Simulation summary

- CSi (space group P-6m2, No. 187): LDA volume per atom 13.1 Å³/atom; vs experimental value: CSi (24-layer polytype, R3m): volume 10.37 Å³/atom (diffraction)
- high quartz (O₂Si): GGA-PBEsol volume per atom 13.8 Å³/atom; vs experimental value: volume 13.23 Å³/atom (diffraction)
- O₂SnZn (space group P4mm, No. 99): PBE+D3(BJ) volume per atom 16.8 Å³/atom
- SbGa7PAs7 (space group Cm): GFN1-xTB (tight binding) volume per atom 23.5 Å³/atom
- ordered AlSe₀.₅S₀.₅ (space group R3m, No. 160): PBE+D3(BJ) volume per atom 22.9 Å³/atom
- AlAs₅In₆N₂ (space group Cm, No. 8): r²SCAN volume per atom 23.3 Å³/atom
- FeNi4 (space group C2/m), -0.8% uniaxial strain along [100]: CHGNet 0.3.0 (machine-learned potential) volume per atom 10.8 Å³/atom
- LaY4N5 (space group R-3m), +1% biaxial strain in the (0001) plane: GGA-PBE volume per atom 15.7 Å³/atom
- TiSnS4 (space group I-4m2): vdW-DF-C09 volume per atom 23.6 Å³/atom
- Cr₄F₂O₉Sr₂ (space group C2/m, No. 12): PBE+U volume per atom 11.9 Å³/atom
- CaHg₂P₂ (space group I4/mmm, No. 139): LDA volume per atom 21.3 Å³/atom
- calcite-type BGaO₃: LDA volume per atom 8.4 Å³/atom; vs experimental value: volume 8.53 Å³/atom (100 K, diffraction)
- InNaSe₂ (space group R-3m, No. 166): GGA-PBEsol volume per atom 23.8 Å³/atom; vs experimental value: volume 23.79 Å³/atom (diffraction)
- Mg₄O₈SiSn (space group F-43m, No. 216), under biaxial strain of -0.8% in the (001) plane: rigid-ion Morse (force field) volume per atom 10.7 Å³/atom
- CaO₄Zn₃ (space group Amm2, No. 38), under biaxial strain of +2% in the (010) plane: GGA-PBEsol volume per atom 13.8 Å³/atom
- CaCo₂Ge₂ (space group I4/mmm, No. 139): SevenNet-0 (machine-learned potential) volume per atom 16.5 Å³/atom
- Ga₂Na₂S₃Se (space group Pm, No. 6): GGA-PBE volume per atom 22.7 Å³/atom
- Co₆Ho₃In₅ (space group Immm, No. 71): GGA-PBE volume per atom 18.5 Å³/atom
- AlGa₂InO₆ (space group R3, No. 146), uniaxial [1-100] strain of +3%: GGA-PBE volume per atom 10.6 Å³/atom
- ordered Cd₀.₅Zn₀.₅S (space group R3m, No. 160): GGA-PBE volume per atom 22.9 Å³/atom
- AgIn₂ (space group P6/mmm, No. 191): PET-OMAD-S (machine-learned potential) volume per atom 22.4 Å³/atom; vs experimental value: AgIn2 (I4/mcm): volume 22.17 Å³/atom (diffraction)
- Zn6SeS2Te3 (space group P31m): GGA-PBE volume per atom 25.3 Å³/atom
- TiW (space group Pm-3m, No. 221): GGA-PBEsol volume per atom 15.5 Å³/atom
- Rh₃W (space group P6₃/mmc, No. 194): PET-OMat-S (machine-learned potential) volume per atom 14.3 Å³/atom; vs experimental value: volume 14.00 Å³/atom (diffraction)